DFT results

Formula  Symmetry  System  Theory  Remark  Result  measured
CaPdCuGa2  I-4m2  (100) surface, 6.4 Å film  DFT-LDA  -  calculated VBM–CBM gap 0.00 eV  -
ordered PtSSe0.6Te0.4  P3m1  bismuth at the selenium position (Bi_Se) (site 1 of 3), 1/9 substitution  r2SCAN+D3(BJ)  -  N(E) within ~0.4 eV of E_F 0.285 states/eV per atom  -
KZnSb  P-6m2  indium at the zinc position (In_Zn), 1/8 substitution  r2SCAN+D3(BJ)  doubtful: the moment doesn't fit the electron count, so bands are partly filled on this k-mesh  net μ_spin per cell 0.652 μB; highest spin moment of any atom 0.087 μB  -
Sc2VC2 (110) surface  C2/c  film thickness 9.1 Å  DFT (PBEsol)  -  N(E) within ~0.2 eV of E_F 0.723 states/eV per atom  -
ordered Cd0.2Zn0.8S  Imm2  -  HSEsol  -  calculated VBM–CBM gap 2.75 eV  Cd0.2Zn0.8S (alloy, F-43m): band gap = 3.25 eV (film, 190 nm, optical absorption)
Y2CuAs2  P63/mmc  -  hybrid DFT (HSE06)  -  calculated VBM–CBM gap 0.00 eV  -
PdCu3Au  Cm  -  DFT-LDA  doubtful: it includes the strain energy of another functional's geometry  ΔH_mix relative to PdCu4 (I4/m) and PdAu4 (I4/m) -13.10 meV/atom  -
CsHg2InSe4 (100) surface  I222  film thickness 13.7 Å  WC  doubtful: it includes the strain energy of another functional's geometry  γ_surf 0.33 J m⁻²  -
CdIn7P4As3Sb  P1  near pair  DFT (r2SCAN)  -  lattice parameter a 8.486 angstrom; lattice parameter b 8.540 angstrom; unit cell dimension c 14.34 angstrom; d_min(Cd–Cd) 4.063 angstrom  -
Ir3Si  I4/mcm  Pd substituting for Ir (13-fold site), 1 in 24  r2SCAN+SOC  -  N(E) within ~0.4 eV of E_F 0.552 states/eV per atom  -
Fe7Si  I4/mmm  -  HISS  -  N(E) within ~0.2 eV of E_F 0.324 states/eV per atom; spin polarisation in the vicinity of the Fermi level -32.71 %; highest spin moment of any atom 2.960 μB  -
Sc2In3 (110) surface  P4/m  film thickness 10.0 Å  DFT-LDA  doubtful: it includes the strain energy of another functional's geometry  γ_surf 1.45 J m⁻²  -